First-principles data

We ran DFT-PBE on an atomically thin sheet of vanadium disulfide (VS₂) and found that its magnetization M is 0.33 μ_B/atom.
We ran DFT-PBE on tetrataenite (FeNi) (+2% (110) biaxial strain) and found that its magnetization M is 1.57 μ_B/atom. In experiments on unstrained FeNi (alloy, Fm-3m), the saturation moment per atom is 1.64 μB (magnetic induction).
We ran RPBE on CdMnSe2 [R-3m] and found that its magnetization M is 0.00 μ_B/atom.
When CrFeCl4 [Cm] (+2.4% biaxial strain in the (001) plane, other dimensions held) is calculated with rev-vdW-DF2, the magnetization M is 1.31 μ_B/atom.
We ran DFT-PBEsol on orthorhombic Co₆RhRu [#25] (strained +5.4% in shear between [010] and [001]) and found that its magnetization M is 1.10 μ_B/atom.
We ran revTPSS on TaVN2 [P4/mmm] and found that its magnetization M is 0.34 μ_B/atom.
We ran DFT-PBEsol on CuMnVF6 [P42nm] and found that its magnetization M is 0.78 μ_B/atom.
When AgCd2FeO4 [P2/m] is calculated with DFT-PBE, the magnetization M is 0.57 μ_B/atom.
We ran DFT-PBEsol on orthorhombic FeMnNiPt [#47] and found that its magnetization M is 0.00 μ_B/atom.
We ran DFT (r2SCAN) on tetragonal Nd₂NiO₄ [#139] (remark: not the ground state) and found that its magnetization M is 1.14 μ_B/atom.
We ran DFT-PBEsol on Ba2CaOsO6 [Fm-3m] (at 12 GPa) and found that its magnetization M is 0.12 μ_B/atom.
When trigonal Co₂Na₈O₉Tl₆ [#147] is calculated with DFT (r2SCAN), the magnetization M is 0.24 μ_B/atom.
We ran DFT-PBE on B2 iron rhodium [#221] (-4.5% (001) biaxial strain) and found that its magnetization M is 2.03 μ_B/atom. In experiments on unstrained FeRh (CsCl-type, Pm-3m), the saturation moment per atom is 1.85 μB (polycrystal, 52.0 at.% Rh; high-temperature ferromagnetic phase, extrapolated to 0 K, magnetization).
We ran DFT-PBE on trigonal Fe₂Mn [#164] (-0.75% (0001) biaxial strain) and found that its magnetization M is 1.68 μ_B/atom.
When hexagonal close-packed thulium is calculated with DFT-PBE, the magnetization M is 1.14 μ_B/atom. In the lab, Tm (P63/mmc) shows a saturation moment per atom of 7.14 μB (extrapolated to 0 K).
We ran DFT (r2SCAN) on orthorhombic CsF₆GaNi [#74] and found that its magnetization M is 0.00 μ_B/atom.
When trigonal MnNbP₂ [#164] is calculated with WC, the magnetization M is 0.51 μ_B/atom.
When an atomically thin sheet of BrClCo is calculated with hybrid DFT (HSE06), the magnetization M is 1.00 μ_B/atom.
We ran rev-vdW-DF2 on orthorhombic AlCl₂CrO₂ [#25] and found that its magnetization M is 0.50 μ_B/atom.
When orthorhombic CoMnPd₂ [#47] (-1.2% (100) biaxial strain) is calculated with DFT-PBEsol, the magnetization M is 1.58 μ_B/atom.
We ran DFT-PBEsol on monoclinic Nb₃O₈V [#10] and found that its magnetization M is 0.20 μ_B/atom.
When K2Ag4Co2O5 [P21/c] is calculated with PBE+U, the magnetization M is 0.00 μ_B/atom.
When WCo3PtNi3 [P-4m2] is calculated with DFT (LDA), the magnetization M is 0.37 μ_B/atom.
We ran DFT-PBEsol on monoclinic FeNa₄O₃ [#9] (uniaxial [001] strain of -1%) and found that its magnetization M is 0.50 μ_B/atom.